| Formula | Symmetry | System | Theory | Remark | Result | experiment |
|---|---|---|---|---|---|---|
| U2PdS4 | Fdd2 | - | HSE06 | - | calculated widest band gap in the vicinity of the Fermi level 0.796 eV; calculated HOMO-LUMO energy gap ΔEHL 0.796 eV; maximum local spin moment 1.860 μ_B | - |
| Y3GaS6 | Cmc21 | Zn substituting for Ga, 1 in 4 | HSE06 | - | calculated widest band gap in the vicinity of the Fermi level 2.917 eV; calculated HOMO-LUMO energy gap ΔEHL 0.000 eV | undoped Y3GaS6 (Cmc21): band gap = 2.88 eV (powder, optical absorption edge) |
| beryllium diphosphide | C2/c | - | DD-RSH-CAM | - | calculated widest band gap in the vicinity of the Fermi level 1.589 eV; calculated HOMO-LUMO energy gap ΔEHL 1.589 eV | - |
| K6Pt3Ge2C16N18 | C2/m | middle pair | HSE06 | - | calculated widest band gap in the vicinity of the Fermi level 3.589 eV; calculated HOMO-LUMO energy gap ΔEHL 3.589 eV; defect–defect interaction energy (negative if attractive) -3.166 eV | - |
| zircon-type lutetium orthovanadate | I41/amd | gold at the vanadium position (Au_{V}), 1-in-8 replacement | r2SCAN0 | - | calculated widest band gap in the vicinity of the Fermi level 3.432 eV; calculated HOMO-LUMO energy gap ΔEHL 3.432 eV | undoped LuVO4 (I41/amd): band gap = 3.76 eV (optical absorption) |
| CdSn5Se6 | C2/m | neutral selenium on the tin site (Se_{Sn}) (site 3 of 3), simulation box of 36 atoms | HSE06 | - | calculated widest band gap in the vicinity of the Fermi level 0.532 eV; calculated HOMO-LUMO energy gap ΔEHL 0.000 eV | - |
| Al2PSb | Cm | - | HSE06 | - | calculated widest band gap in the vicinity of the Fermi level 1.429 eV; calculated HOMO-LUMO energy gap ΔEHL 1.429 eV | - |
| Cd6SSe5 | P31m | neutral oxygen interstitial defect (O_{i}), simulation box of 36 atoms | HISS+SOC | - | calculated widest band gap in the vicinity of the Fermi level 1.971 eV; calculated HOMO-LUMO energy gap ΔEHL 1.971 eV | - |
| Cd6SnO8 | Fm-3m | - | HSE06 | - | calculated widest band gap in the vicinity of the Fermi level 1.445 eV; calculated HOMO-LUMO energy gap ΔEHL 1.445 eV | - |
| Be2SeTe | I-42d | I substituting for Se, 1 in 16 | HSE06 | - | calculated widest band gap in the vicinity of the Fermi level 2.774 eV; calculated HOMO-LUMO energy gap ΔEHL 0.000 eV | - |
| Cu2HfTe3 | P-1 | - | revM11 | - | calculated widest band gap in the vicinity of the Fermi level 4.892 eV; calculated HOMO-LUMO energy gap ΔEHL 4.892 eV | - |
| LaYTiO5 | P1 | neutral titanium vacancy defect (Vac_{Ti}), simulation box of 32 atoms | RS-DDH | - | calculated widest band gap in the vicinity of the Fermi level 2.570 eV; calculated HOMO-LUMO energy gap ΔEHL 2.570 eV; cell spin magnetic moment 4 μ_B; maximum local spin moment 1.171 μ_B | - |
| Bi2S3O12 | C2/c | antimony at the bismuth position (Sb_{Bi}), 1-in-4 replacement | PBEsol | doubtful: the cell isn't fully relaxed | calculated widest band gap in the vicinity of the Fermi level 4.268 eV; calculated HOMO-LUMO energy gap ΔEHL 4.268 eV | - |
| alpha-UH2O4 | - | neutral uranium vacancy defect (Vac_{U}), simulation box of 56 atoms | HSE06 | - | calculated widest band gap in the vicinity of the Fermi level 3.583 eV; calculated HOMO-LUMO energy gap ΔEHL 3.583 eV | - |
| SrBiO2Cl | P21/m | - | HSE06 | - | calculated widest band gap in the vicinity of the Fermi level 4.733 eV; calculated HOMO-LUMO energy gap ΔEHL 4.733 eV | SrBiO2Cl (Cmcm): band gap = 3.5 eV (powder) |
| monoclinic zirconium dioxide | - | cadmium at the zirconium position (Cd_{Zr}), 1-in-8 replacement | DD-RSH-CAM | - | calculated widest band gap in the vicinity of the Fermi level 3.314 eV; calculated HOMO-LUMO energy gap ΔEHL 2.108 eV; cell spin magnetic moment 2 μ_B; maximum local spin moment 0.770 μ_B | undoped ZrO2 (P21/c): band gap = 5.5 eV |
| lanthanum indate | P21/m | - | HSE06 | - | calculated widest band gap in the vicinity of the Fermi level 3.865 eV; calculated HOMO-LUMO energy gap ΔEHL 3.865 eV | - |
| clinopyroxene magnesium metagermanate | - | gold at the magnesium position (Au_{Mg}) (site 2 of 2), 25% Au substitution | HSEsol | - | calculated widest band gap in the vicinity of the Fermi level 1.908 eV; calculated HOMO-LUMO energy gap ΔEHL 1.908 eV; cell spin magnetic moment 1 μ_B; maximum local spin moment 0.588 μ_B | undoped MgGeO3 (Pbca): optical gap = 5.68 eV (polycrystal, 295 K, diffuse reflectance) |
| CaVF4 | I41md | - | LDA+U | - | calculated widest band gap in the vicinity of the Fermi level 2.270 eV; calculated HOMO-LUMO energy gap ΔEHL 2.270 eV | - |
| In2Ga3Al3Sb8 | P1 | tellurium at the antimony position (Te_{Sb}) (site 6 of 8), 1-in-16 replacement | r2SCAN+D3(BJ) | - | calculated widest band gap in the vicinity of the Fermi level 0.416 eV; calculated HOMO-LUMO energy gap ΔEHL 0.000 eV | - |
| Sr3VN3 | Cmcm | neutral strontium vacancy defect (Va_{Sr}) (site 2 of 2), simulation box of 28 atoms | GW (G₀W₀@r2SCAN) | doubtful | calculated widest band gap in the vicinity of the Fermi level 0.915 eV; calculated HOMO-LUMO energy gap ΔEHL 0.915 eV | - |
| Sn2Sb2Se5 | P-3m1 | - | B3PW91 | - | calculated widest band gap in the vicinity of the Fermi level 0.850 eV; calculated HOMO-LUMO energy gap ΔEHL 0.850 eV | - |
| HgZn5Se2Te4 | P3 | - | HSE06 | - | calculated widest band gap in the vicinity of the Fermi level 1.427 eV; calculated HOMO-LUMO energy gap ΔEHL 1.427 eV | - |
| ScAlTiO5 | Cmc21 | Cl substituting for O (site 1 of 5), 1 in 30 | HSE06 | - | calculated widest band gap in the vicinity of the Fermi level 3.271 eV; calculated HOMO-LUMO energy gap ΔEHL 1.748 eV; cell spin magnetic moment 1 μ_B; maximum local spin moment 0.724 μ_B | - |